Simulation summary

C15 ZrFe2 (Fd-3m), biaxially strained by -0.5% in the (001) plane
functional: GGA-PBEsol
volume: 13.7 Å³ per atom
measured: unstrained ZrFe2 (Fd-3m): volume 14.83 Å³/atom (diffraction)

Sr3NbFe2S9 (P-3m1)
functional: GGA-PBEsol
magnetic moment: 0.43 μB per atom

VW3Se7Te (P3m1)
functional: rVV10
density of states within about 0.4 eV of the Fermi level: 0.182 states/eV per atom
spin polarisation near the Fermi level: -14.71 %
largest spin moment on one atom: 0.818 μB

MnIr3Al2 (P-3m1)
functional: GGA-PBEsol
volume: 13.4 Å³ per atom

MoCr4Zn (F-43m)
functional: r²SCAN
bulk modulus: 235 GPa

ordered Mg3Ga0.5Al0.5 (P4/mmm)
functional: HSEsol
volume: 20.3 Å³ per atom

Bi4As2Te3 (P-3m1)
functional: r2SCAN+D3(BJ)
formation energy: -0.14 eV per atom

orthorhombic BaSi2
functional: evGW@r2SCAN
calculated band gap: 1.54 eV
measured: band gap 1.3 eV

NiAu2In2 (P-3m1)
functional: GGA-PBEsol
volume: 18.9 Å³ per atom

CH4N2S (P2_1/c)
functional: rVV10
volume: 11.6 Å³ per atom
measured: volume 11.88 Å³/atom (diffraction)

C2H6Se6 (P2_1/c), uniaxial ε_[010] = -1.5%, ε⊥ = 0
functional: HSE06+D3
electron effective mass: 1.66 electron masses

Mn3Sn2 (Pnma), biaxially strained by -2.25% in the (001) plane
functional: HSE12
magnetic moment: 2.53 μB per atom

wolframite-type MgMoO4 (P2/c)
functional: r²SCAN
electron effective mass: 1.82 electron masses

Ti3C2Si (P63/mmc), +0.75% shear strain between [11-20] and [0001]
functional: r²SCAN
mean distance to the nearest neighbour: 2.201 Å
shortest distance from C to its first shell of neighbours: 2.085 Å
longest distance from C to its first shell of neighbours: 2.191 Å

LaRu2FeO6 (R3), biaxially strained by -1.2% in the (0001) plane
functional: GGA-PBEsol
density of states within about 0.2 eV of the Fermi level: 0.521 states/eV per atom
spin polarisation near the Fermi level: 73.60 %
largest spin moment on one atom: 3.595 μB

chalcopyrite CuGaTe2 (I-42d), uniaxial ε_[100] = +3%, ε⊥ = 0
functional: HSE
calculated band gap: 1.18 eV
measured: unstrained CuGaTe2 (I-42d): band gap 1.24 eV (at about 300 K)

CsAcSe2 (P6_3/mmc)
functional: DFT-LDA
calculated band gap: 2.31 eV

MoTiCSi (R3m), 6 GPa
functional: r²SCAN
lattice constant a: 3.036 Å
lattice constant c: 19.02 Å
density: 6.032 g/cm³
mean distance to the nearest neighbour: 2.228 Å
shortest distance from Mo to its first shell of neighbours: 2.108 Å
longest distance from Mo to its first shell of neighbours: 2.108 Å

thortveitite-type Sc2Ge2O7
functional: r²SCAN
mean distance from the Ge site to its 4 nearest neighbours: 1.751 Å

SnSi3 (P-4m2), on the lattice of GeSi3
functional: SCAN+rVV10
calculated band gap: 0.00 eV

C8H9FN2O3 (P-1)
functional: r2SCAN+D3(BJ)
calculated band gap: 3.35 eV

C2H6IN (Pbca)
functional: HSE06+D3
calculated smallest direct gap: 3.388 eV

CaGa2Te4 (P-42m)
functional: HSE
remark: doubtful: it includes the strain energy of another functional's geometry
formation energy: -0.71 eV per atom

Zr5VC6 (C2/m), -0.75% biaxial strain in the (001) plane
functional: PET-OMat-S (machine-learned potential)
volume: 12.3 Å³ per atom